Calculated properties

formula, symmetry, system, functional, remark, result, expt.
NiCo₂Fe, P4mm, -, EAM (force field), -, shear modulus (Hill average) 58.17 GPa; Young's modulus (Hill average) 155.7 GPa; elastic constant C11 272.8 GPa; elastic constant C12 65.61 GPa; elastic constant C13 145.7 GPa; elastic constant C33 186.5 GPa, -
InGa2ScN4, P-42m, -, MACE-MPA-0 (machine-learned potential), -, volume 13.4 Å³/atom, -
AlGa₂As₂P, I4̄m2, -, PBE, -, mean electron effective mass 0.07 m_e, -
MoWS₄, -, 2D sheet, PBE, -, ionization energy 5.85 eV, -
Cu₂Au, I4/mmm, -0.5% uniaxial strain along [110], PBEsol, -, calculated band gap 0.00 eV, -
Al₄P₂AsSb, Pmm2, +1.5% uniaxial strain along [100], GFN1-xTB (tight binding), -, volume 22.3 Å³/atom, -
Ga₃InN₄, Pc, -, GLLB-SC, -, calculated band gap 1.89 eV, "Ga3InN4 (alloy, P63mc): band gap 2.55 eV (film, 105 nm, 295 K, optical transmission)"
Pb₃C₂Ge, P3m1, -, PBE, -, volume 23.6 Å³/atom, -
AlGa₂In₂Sb₅, R3m, "+1.5% biaxial strain in the (0001) plane, other dimensions held", MACE-MPA-0+D3(BJ) (machine-learned potential), without LO-TO splitting, highest zone-center phonon frequency 283 cm-1, -
In₄Cu, I4/mmm, -, PBE, -, volume 23.6 Å³/atom, -
In3PAs2, I-4m2, +1.5% biaxial strain in the (001) plane, SevenNet-l3i5 (machine-learned potential), without LO-TO splitting, highest zone-center phonon frequency 305 cm-1, -
Ag₄SrAsSb, R3m, -0.8% uniaxial strain along [0001], PBEsol, -, "density of states within about 0.2 eV of the Fermi level 0.149 states/eV per atom; energy relative to the unstrained cell 0.326 meV/atom; uniaxial stress, positive in tension -0.598 GPa", -
ZrTi4N5, Immm, -, PBEsol, -, volume 9.9 Å³/atom, -
NbFeLiO₄, Imma, +1.2% uniaxial strain along [100], LDA, -, "largest spin moment on one atom 3.345 μB; energy relative to the unstrained cell 0.442 meV/atom; uniaxial stress, positive in tension 1.195 GPa", -
α-cristobalite SiO2, P43212, at 2.5 GPa, LDA, -, mean electron effective mass 0.49 m_e, "SiO2 (amorphous): electron mass 0.5 m_e (film, tunnelling effective mass, thermally grown thin oxide, Fowler-Nordheim tunnelling)"
MnLiPO₄, P4̄2c, -, PBE+U, -, net magnetic moment 0.71 μB/atom, -